Calculations on Zr4NiCu [I422] with DFT (PBEsol) yield a volume of 18 Å³ per atom.
Calculations on Li4Zr2Se3S3 [Cm] with DFT (PBEsol) yield a volume of 21 Å³ per atom.
With MACE-MPA-0 (machine-learned potential), we obtain for YMnRuSi2 [I-4m2] a volume of 16 Å³ per atom.
Calculations on TaRuRhCu [Pmmm] with DFT (r2SCAN) yield a volume of 14 Å³ per atom.
Calculations on Cs4Au3Ag [Pmm2] with hybrid DFT (HSE06) yield a volume of 43 Å³ per atom.
Calculations on AgMg2AlS4 [I-42m] with r2SCAN+D4 yield a volume of 22 Å³ per atom.
With PET-OMAD-S (machine-learned potential), we obtain for YSi2TaO8 [I-4] a volume of 10 Å³ per atom.
Calculations on TiTaGe [I4/mmm] with DFT (PBEsol) yield a volume of 17 Å³ per atom.
With MACE-MPA-0 (machine-learned potential), we obtain for B2 CoFe [Pm-3m] (+2.4% (110) biaxial strain) a volume of 12 Å³ per atom. Experimentally, unstrained CoFe (Pm-3m) has a volume of 11.66 Å³/atom (diffraction).
Calculations on V4Co4SiGe3 [P-43m] (at 4 GPa) with hybrid DFT (HSE06) yield a volume of 13 Å³ per atom.
With AM05, we obtain for BaVO2H [P4/mmm] a volume of 12 Å³ per atom.
Calculations on HfO2 [P42/nmc] (+3% uniaxial strain along [001]) with DFT (PBEsol) yield a volume of 11 Å³ per atom. Experiment gives unstrained HfO2 (P21/c) a volume of 11.53 Å³/atom (diffraction).